Calculated properties

Compound; Space group; Method; Calculated bandgap [eV]; measured
triclinic Sr3W2O8F2; P-1; HSE; 6.14; -
β-BiI; C2/m; HSE; 1.12; band gap 0.14 eV (ARPES on cleaved)
trigonal CuAuBr4; P31m; HSE; 1.28; -
tetragonal LiNpN2; I41/amd; r²SCAN; 0.00; -
tetragonal RbCaCl2F; P4/mmm; HSE; 6.78; -
CsH3F4; R3c; an optimally tuned hybrid with spin-orbit coupling; 13.02; -
monoclinic Tl2Ag2SiS4; C2/c; HSE; 2.54; -
Ca2GeSiN4; I-4; HSE; 5.05; -
KRuO3; P63/mmc; r²SCANh; 2.23; -
K2NaYP2; P-4m2; r²SCAN; 2.00; -
monoclinic PbB26O40; C2; HSE; 4.66; -
rhombohedral Rb3TaSe4; R3c; GGA-PBE; 2.19; -